First-principles data

When half-Heusler HoNiSb is calculated with DFT-HSE06 (remark: 4f levels left out), the theoretical band gap is 0.44 eV. In the lab, HoNiSb (F-43m) shows a band gap of 0.15 eV (thermal activation gap).
We ran DFT-HSE06 on rhombohedral Rb4CaBr6 (R-3c) and found that its theoretical band gap is 5.54 eV.
We ran DFT-r2SCAN on EuSbO4 (P21/c) and found that its theoretical band gap is 0.54 eV.
We ran DFT-HSE06 on hexagonal KCrO2 (P6_3/mmc) and found that its theoretical band gap is 4.88 eV.
When monoclinic La3Au4Ge4 (C2/m) is calculated with DFT-r2SCAN, the theoretical band gap is 0.00 eV.
When tetragonal Sr2Cu3AgSb4 (P-4m2) is calculated with DFT-r2SCAN, the theoretical band gap is 0.00 eV.
When monoclinic Rb2ZnBr4 (P2_1/c) is calculated with DFT-HSE06, the theoretical band gap is 5.07 eV.
When MgTiO(BO3) (Pmc21) is calculated with DFT-HSE06, the theoretical band gap is 2.92 eV.
When rhombohedral Cs4NaPa3Se8 (R-3m) is calculated with DFT-HSE06 (remark: HSE06 closes the semilocal gap, though in our runs on magnetic salts it nearly always widened so narrow a gap, so its electrons may have settled in another state), the theoretical band gap is 0.00 eV.
We ran DFT-HSE06 on cobalt ludwigite (Co3O2(BO3)) and found that its theoretical band gap is 2.80 eV.
We ran DFT-HSE06 on hexagonal ZnIn2S4 (P6_3mc) and found that its theoretical band gap is 1.08 eV. When it is measured, the band gap is 2.5 eV (hexagonal, powder, 300 K, UV-Vis diffuse reflectance).
We ran DFT-r2SCAN on Mg3Ga (I4/mmm) and found that its theoretical band gap is 0.00 eV.
We ran r²SCAN+rVV10 on monoclinic CsScPuBr6 (C2) and found that its theoretical band gap is 0.41 eV.
When monoclinic CuNi2F6 (C2/m) is calculated with DFT-HSE06, the theoretical band gap is 4.01 eV.
We ran DFT-HSE06 on LiSr3RhO6 (R-3c) and found that its theoretical band gap is 1.20 eV.
When Ta3Zn (P4/mmm) is calculated with DFT-r2SCAN, the theoretical band gap is 0.00 eV.
We ran DFT-HSE06 on monoclinic C11H11F2NO3 (P2_1) and found that its theoretical band gap is 4.93 eV.
When Cs2La2Ti3O10 (Fmm2) is calculated with DFT-r2SCAN, the theoretical band gap is 2.48 eV.
When cubic Sr6AmO8 (Fm-3m) is calculated with DFT-HSE06, the theoretical band gap is 2.54 eV.
We ran DFT-HSE06 on hexagonal Zn2In2O5 (P6_3/mmc) and found that its theoretical band gap is 2.44 eV. In the lab, Zn2In2O5 (phase not stated) shows a band gap of 2.9 eV (3.6e+20 carriers per cm³).
When monoclinic AgAuSn2Te4 (P2/m) is calculated with DFT-HSE06, the theoretical band gap is 0.00 eV.
When monoclinic Rb3NaV2Br9 (C2/m) is calculated with DFT-HSE06, the theoretical band gap is 0.83 eV.
When monoclinic CuCo3(PO4)4 (Pm) is calculated with DFT-HSE06, the theoretical band gap is 1.60 eV.
We ran DFT-HSE06 on RbPuSn2F8 (P2/m) and found that its theoretical band gap is 3.62 eV.